PBEsol predicts that Ge₂ZrHfO₆ [Pmm2, orthorhombic] has an a of 3.996 Å, a cell parameter along the b axis of 7.997 Å, a lattice parameter c of 4.263 Å, a calculated density of 6.228 g/cm^3 and a mean distance to the closest neighbouring atom of 2.046 Å. PBE+U gives CoVOF₅ [P3₁, trigonal] a volume per atom of 13.7 Å³/atom. PBEsol gives Li₄NbCu₃O₈ [C2/m, monoclinic] an a of 10.74 Å, a cell parameter along the b axis of 5.688 Å, a lattice parameter c of 5.709 Å, a calculated density of 4.839 g/cm^3, a mean distance to the closest neighbouring atom of 1.980 Å and a conventional-cell β of 120.2 deg. PET-OMat-S (machine-learned potential) predicts that TiNb₇N₈ [P2/m, monoclinic] has a formation energy from the elements of -1.03 eV per atom. PET-MAD-S 1.6 (machine-learned potential) gives lonsdaleite germanium a lowest q = 0 optical phonon frequency ν_opt (minus sign if imaginary) of 61.03 cm⁻¹. PBE gives CdHgSTe [P3m1] (+0.8% biaxial strain in the (0001) plane) an elastic strain energy of 0.849 meV atom⁻¹ and a mean in-plane normal stress in the tension-positive convention of 0.531 GPa. PET-OMat-S (machine-learned potential) gives NaCaAsO₄ [Pnma, orthorhombic] (+4.5% biaxial strain in (001), no Poisson relaxation) an elastic strain energy of 23.89 meV atom⁻¹ and a mean in-plane normal stress in the tension-positive convention of 5.168 GPa. PBE gives SiGe₅N₈ [Pm, monoclinic] an a of 8.068 Å, a cell parameter along the b axis of 3.091 Å, a lattice parameter c of 8.082 Å, a calculated density of 4.784 g/cm^3, a mean distance to the closest neighbouring atom of 1.827 Å and a conventional-cell β of 119.9 deg. r2SCAN gives fluorite-type scandium dihydride ((001) biaxial strain, ε = +2%) a calculated density of 2.798 g/cm^3, a mean distance to the closest neighbouring atom of 2.085 Å, a shortest H nearest-neighbour distance of 2.085 Å, a largest H–ligand distance in the first coordination shell of 2.085 Å and a lattice strain Δd/d_0 of the (001) planes of -1.325 %. Experimentally, unstrained ScH2 (CaF2 type, Fm-3m) has a density of 2.851 g/cm³ (298 K). r2SCAN predicts that ZnTe (zinc telluride) [P6₄22, hexagonal] has a volume per atom of 25.7 Å³/atom. As measured, ZnTe (F-43m) has a volume of 28.08 Å³/atom (diffraction). PBE predicts that a 2D form of GaS (gallium(II) sulfide) has a lowest q = 0 optical phonon frequency ν_opt (minus sign if imaginary) of 67.74 cm⁻¹. r2SCAN gives MgCd₄Zn₃O₈ [Pm, monoclinic] a harmonic average of the effective mass of holes over crystal directions of 0.463 m0.